Calculated properties

We ran DFT (r2SCAN) on Na2Si2H (space group C2/c) and found that its volume is 19.0 Å³ per atom.
When Ag3Al2Rb (space group Cmcm, no. 63) is calculated with DFT (r2SCAN), the density is 5.58 g/cm³, the energy above competing phases is -22 meV/atom, the cohesive energy is 2.85 eV/atom and the states at Fermi level is 0.27 per eV per atom.
We ran DFT (r2SCAN) on the (211) face of olivine-type beryllium aluminum oxide (remark: may be polar) and found that its surface energy is 2.29 J/m².
We ran r2SCAN+rVV10 on Sr2ZnAsP (space group Pmmn) and found that its energy of formation is -1.12 eV per atom.
Experimentally, CdSiP2 (I-42d) has a band gap of 2.34 eV (chalcopyrite, single crystal, 300 K, optical absorption edge). We ran GW (G0W0 from r2SCAN) on cadmium silicon phosphide chalcopyrite (start: r²SCAN) and found that its theoretical band gap is 2.12 eV.
We ran DFT (r2SCAN) on the (010) face of C2CoNd (space group Cc, no. 9) (remark: on (010), nearest to Co) and found that its barrier to splitting adsorbed NH3 in r2SCAN is 0.41 eV, its energy of NH3's fragments side by side in r2SCAN is -1.37 eV and its transition-state energy for splitting NH3 in r2SCAN is -0.406 eV.
We ran hybrid DFT (HSE06) on zinc pyroarsenate (Zn2As2O7) (space group C2/m, no. 12) and found that its theoretical band gap is 4.22 eV.
We ran r2SCAN+rVV10 on AgTaO3 (space group C2/m) and found that its energy of formation is -2.26 eV per atom.
When In31RhTe16S32 (space group Cm) is calculated with r2SCANh, the volume is 32.2 Å³ per atom.
When F48Fe15PtRb16 (space group Fmmm, no. 69) is calculated with r2SCAN+U, the energy of formation is -2.72 eV per atom.
When BaS8Zr4 (space group R-3m, no. 166) is calculated with r2SCAN+rVV10, the net moment is 0.00 μB per atom.
We ran a hydrogen-like model (on r2SCAN's band mass) on the H interstitial (H_i) in O3SnTa (space group C2, no. 5) (remark: a hydrogen-like estimate) and found that its defect's donor level, below the conduction-band bottom is 0.00 eV and its defect's deepest level, from the nearer band edge is 0.00 eV.
We ran r2SCAN+rVV10 on BrCN3Y2 (space group Cmmm, no. 65) and found that its net moment is 0.00 μB per atom.
We ran DFT (r2SCAN) on AuGeNa (space group Imm2, no. 44) and found that its shear modulus is 25 GPa and its Young's modulus is 65 GPa.
When Zn8Se7S (space group F-43m) (start: r²SCAN) is calculated with GW (G0W0 from r2SCAN), the theoretical band gap is 2.66 eV.
When Fe3GeMn2 (space group P6_3/mmc, no. 194) is calculated with DFT (r2SCAN) (remark: the magnetic order is undecided), the net moment is 2.40 μB per atom.
When Ga5Mn2Y (space group I4/mmm, no. 139) is calculated with DFT (r2SCAN), the bulk modulus is 83 GPa.
When the (010) face of Al12N24PrSc11 (space group Pm, no. 6) is calculated with DFT (r2SCAN), the surface energy is 1.58 J/m².
When the (0001) face of CTi2Tl (space group P6_3/mmc, no. 194) is calculated with DFT (r2SCAN), the surface energy is 1.75 J/m².
We ran hybrid DFT (HSE06) on MoO5Si (space group C2/c, no. 15) and found that its energy of formation is -2.12 eV per atom.
When ErMgNi (space group P-62m, no. 189) is calculated with DFT (r2SCAN), the energy of formation is -0.28 eV per atom.
When the (102) face of NbO5V (space group P4/nmm, no. 129) is calculated with DFT (r2SCAN), the surface energy is 0.50 J/m².
We ran DFT (r2SCAN) on Bi4InPd15 (space group P4/mmm, no. 123) and found that its shear modulus is 35 GPa and its Young's modulus is 98 GPa.
We ran DFT (r2SCAN) on CoGa2Hf6 (space group P-62m, no. 189) and found that its energy of formation is -0.39 eV per atom.